| compound | space group | system | experiment | functional | computed minimum direct energy gap [eV] |
|---|---|---|---|---|---|
| BaSrZr2O6 | P4/mmm | under 4.5 GPa | - | HSE06@PBE | 5.229 |
| WMoO6 | P4mm | -1% biaxial strain parallel to (001) | - | HSE06@PBE | 1.800 |
| Cd3SeTe2 | Imm2 | +2.25% biaxial strain parallel to (001) | - | HSE06@PBE | 1.223 |
| Sn2GeSiO8 | Pm | +1.5% biaxial strain parallel to (001) | - | HSE06@PBE | 2.754 |
| Ta2O5 | Cmmm | - | Ta2O5 (Amm2): band gap = 4.0 eV (powder, diffuse reflectance) | BLYP | 2.816 |
| Y3Sc2Al3N8 | Cm | - | - | GGA-PBEsol | 0.800 |
| cubic HfO2 | Fm-3m | - | HfO2 (monoclinic, P21/c): smallest direct gap = 5.61 eV (powder, 300 K, diffuse reflectance) | GW (G0W0@PBE) | 5.430 |
| MgZnHf2O6 | R3 | +1% biaxial strain in the (11-20) plane | - | HSE06@PBE | 5.977 |
| In3AlN4 | Pm | -1.5% biaxial strain parallel to (100) | - | PBE0@PBE | 1.980 |
| SnSiGe2O8 | P-1 | +1% biaxial strain parallel to (001) | - | HSE06@PBE | 3.624 |
| GeSiO4 | C2 | - | - | vdW-DF | 3.985 |
| double perovskite dicesium sodium yttrium hexachloride | - | - | - | revPBE | 5.180 |
| rock-salt magnesium selenide | - | - | MgSe (zincblende, F-43m): band gap = 4.0 eV | HSE | 3.612 |
| GaAl5N6 | Amm2 | - | - | HSE06@PBE | 4.157 |
| Zn5Se3Te2 | Imm2 | uniaxial [001] strain of -1% | - | r2SCAN+D4 | 1.384 |
| 1T-hafnium(IV) selenide | P-3m1 | - | smallest direct gap = 2.02 eV (1T, reflectivity) | r2SCAN+D3(BJ) | 1.778 |
| zinc-blende ZnTe | - | +0.75% biaxial strain parallel to (001) | unstrained ZnTe (F-43m): band gap = 2.3 eV (300 K) | GW (G0W0@PBE) | 1.869 |
| Mg2Zn2Si4P3N5 | P1 | uniaxial [100] strain of -1% | - | HSE | 2.777 |
| aluminium antimonate | P-42_1m | - | - | GLLB-SC | 4.742 |
| zinc-blende CuCl | F-43m | - | band gap = 3.4 eV (zincblende) | GFN1-xTB (tight binding) | 1.755 |
| TiWSe5 | Pmn21 | at 2.5 GPa | - | HSE | 1.241 |
| Zn2GeSiN4 | P2_1 | - | - | HSE06@PBE | 3.937 |
| Ba2Zr6BCl17 | I4/m | under 0.5 GPa | - | GLLB-SC | 1.991 |
| YAlO3 | R-3c | - | - | r²SCAN | 5.720 |